Computed values

At the HISS level, the Be2Y2SiO7 (100) surface (P-42_1m) (film 3.6 angstroms in thickness) shows a theoretical energy gap of 6.00 eV.

According to HSE12s, bismuth at the germanium position (5-fold site) in Y2TaPt4Ge3 (C222) (site fraction 1/9) has an electronic density of states near the Fermi level (within about 0.4 eV) of 0.404 states/eV per atom.

According to r2SCAN+D3(BJ)-ATM, the MgCuAs (11-20) surface (P3m1) (film 6.2 angstroms in thickness) has a specific surface energy of 0.98 J m-2.

At the DFT (r2SCAN) level, Cd4Al15GeAs16S4 (R3m) (remark: doubtful: the moment doesn't fit the electron count, so bands are partly filled on this k-mesh) shows a largest single-site spin moment (m_max) of 0.108 μ_B.

At the hybrid DFT (HSE06) level, a neutral copper antisite on the platinum site (5-fold site) in Y2Pt3CuGa4 (P-4m2) (30-atom simulation cell) shows an electronic density of states near the Fermi level (within about 0.4 eV) of 0.418 states/eV per atom.

At the DFT (r2SCAN) level, In substituting for Ag in Ta8Ag (I4/mmm) (1 in 5) shows a substitution energy E_sub of -0.68 eV.

In experiments on ScS (Fm-3m), the band gap is 0 eV (metallic, no gap). According to hybrid DFT (HSE06), NaCl-type scandium monosulfide has a theoretical energy gap of 0.00 eV.

According to MACE-MPA-0 (machine-learned potential), Hf3SnO8 (P-43m) has a longitudinal acoustic velocity (polycrystalline average) of 5.417 km/s, a shear sound speed (polycrystalline) of 2.132 km/s and a Debye temperature derived from elastic moduli of 320.9 K.